At the HSE12s level, Al1 In1 P1 Sb1 (P21/m) shows an average volume per atom of 22.7 Å^3/atom.

According to HSE06, Sc2 Se2 Sn1 Te2 (P1) has a formation energy per atom of -1.14 eV atom⁻¹.

At the r2SCAN level, Po2 S1 Se1 Zn4 (I-42m) (under uniaxial strain of +1% in the [110] direction) shows an average volume per atom of 26.1 Å^3/atom.

According to B3LYP, Al4 Br1 Cl1 I2 Se4 (P1) has a theoretical direct band gap of 3.322 eV.

Measurements on AgAlS2 (I-42d) find a volume of 20.80 Å³/atom (diffraction). At the HSE06 level, chalcopyrite AgAlS2 shows an average volume per atom of 21.3 Å^3/atom.

At the r2SCAN level, Mn1 Ru1 (Imma) shows a N(E) within ~0.2 eV of EF of 0.710 states/eV per atom, an average band velocity magnitude at EF of 3.561 10⁵ m/s, a spin polarisation near the Fermi level of 17.81 % and a max. atomic spin moment ms of 3.631 Bohr magnetons.

According to rVV10, Mg1 Ni5 Sn1 (P4/mmm) has a N(E) within ~0.2 eV of EF of 1.278 states/eV per atom, a modulus of rigidity (Hill average) of 41.86 GPa, a VRH Young's modulus of 113.0 GPa, a C11 of 143.3 GPa, a C12 of 120.3 GPa and a C13 of 104.2 GPa.

Experimentally, LaB6 (Pm-3m) has a bulk modulus of 164 GPa (CaB6 type). At the PBEsol level, LaB6 (Pm-3m) shows a bulk modulus B of 180 GPa.

According to TM, Ag5 Lu1 (C2/m) (remark: doubtful: it includes the strain energy of another functional's geometry) has a formation energy per atom of -0.09 eV atom⁻¹.

According to r2SCAN, Ag2CdPbO4 (P2/m) (on the lattice of Na2CdPbO4) has an average distance from each atom to its closest neighbor of 2.267 angstrom and a mean Ag-site bond distance (CN = 6) of 2.472 angstrom.

According to r2SCAN, Ge3SnSe2Te2 (P4mm) (+1.6% uniaxial strain along [110]) has a theoretical bandgap of 0.46 eV.

At the rev-vdW-DF2 level, Bi3 Ga1 S3 Te3 (Pm) (-1.2% (001) biaxial strain) shows an average volume per atom of 29.3 Å^3/atom.

At the PET-OMat-S (machine-learned potential) level, B2Al2AsSb3 (Fmm2) shows an average volume per atom of 22.6 Å^3/atom.

At the MACE-MPA-0 (machine-learned potential) level, Ca1 O4 Sr1 (C2) (remark: without LO-TO splitting) shows a highest Γ-point phonon frequency of 811 cm⁻¹.

At the HSE06+D3(BJ) level, S1 Se6 Te1 W4 (P1) shows a formation energy per atom of -0.48 eV atom⁻¹.

At the WC level, C2 N4 Si1 (Pn-3m) (+3% (001) biaxial strain) shows an energy difference ΔE with respect to the unstrained lattice of -1.343 meV/atom and a mean biaxial stress (tension positive) of -0.366 GPa.

At the SevenNet-l3i5 (machine-learned potential) level, Cu1 In1 Ni2 (I-4m2) shows a modulus of rigidity (Hill average) of 41.05 GPa, a VRH Young's modulus of 111.8 GPa, a C11 of 168.2 GPa, a C12 of 129.0 GPa, a C13 of 117.1 GPa and a C33 of 158.4 GPa.

At the G0W0+BSE level, Si3H12AlN (R3m) shows a binding energy of the first direct exciton of 1.035 eV, a lowest bright exciton energy of 6.502 eV and an index of refraction at 589 nm (excitons included) of 1.736.

According to MACE-MPA-0 (machine-learned potential), VCrPt6 (P-6m2) has an average volume per atom of 14.9 Å^3/atom.

According to HSE06+BSE, Al1 Ga4 In1 N6 (P3) (under uniaxial strain of -1.5% in the [0001] direction) has a 589 nm reflectivity of 18.06 % and a real part of the complex refractive index at 589 nm of 2.478.

According to HSEsol, Cu1 Mn1 O2 (P-1) has a net magnetization of 0.00 μB/atom.

At the TASK level, PbGe2Si5 (Pmm2) (at 6 GPa) (remark: doubtful: so small a gap may close between the k-points) shows a median optical transition energy E_med of 4.405 eV.

At the r2SCAN level, BaYPdNiO5 (P4mm) (on the lattice of BaYCuNiO5) shows a 589 nm reflectivity of 38.42 %, a real part of the complex refractive index at 589 nm of 1.823, an optical constant k at λ = 589 nm of 1.968, a real part of the complex refractive index at 193 nm of 2.050 and an optical constant k at λ = 193 nm of 0.661.

At the PBEsol level, In3 Pu1 (P4/mmm) (+1.6% (001) biaxial strain) (remark: not the ground state) shows a N(E) within ~0.4 eV of EF of 2.041 states/eV per atom, a max. atomic spin moment ms of 5.146 Bohr magnetons, an energy difference ΔE with respect to the unstrained lattice of 3.618 meV/atom and a mean biaxial stress (tension positive) of 1.536 GPa.

At the HSE06 level, As1 Ta1 (Cmcm) shows a N(E) within ~0.4 eV of EF of 0.348 states/eV per atom.

According to HSE12s, Ag1 Al2 Li1 Se8 Sn2 (Imm2) (under uniaxial strain of +0.5% in the [001] direction) has a theoretical bandgap of 0.82 eV.

According to r2SCAN, Al2 Ba3 O9 Ti1 (P-3m1) (at the lattice parameters of Sr3TiAl2O9) has a N(E) within ~0.4 eV of EF of 0.667 states/eV per atom.

At the MACE-MPA-0 (machine-learned potential) level, Au5 Sr1 Zn1 (I-4m2) shows an average volume per atom of 20.2 Å^3/atom.

At the r2SCAN level, Fe1 Ir3 Ta2 (Cmmm) shows a Debye temperature derived from elastic moduli of 375.6 K.

At the SOGGA level, Fe1 Mn1 Si2 Y1 (F222) (pressurized to 3 GPa) shows a net magnetization of 0.50 μB/atom.

At the GAM level, Y5Te7 (C2/m) (remark: doubtful: it includes the strain energy of another functional's geometry) shows a formation energy per atom of -0.88 eV atom⁻¹.

According to BEEF-vdW, H1 La1 Se1 (P-6m2) has an orientationally averaged effective hole mass (harmonic average) of 0.498 m₀, a modulus of rigidity (Hill average) of 46.14 GPa, a VRH Young's modulus of 113.1 GPa, a C11 of 135.5 GPa and a C12 of 43.67 GPa.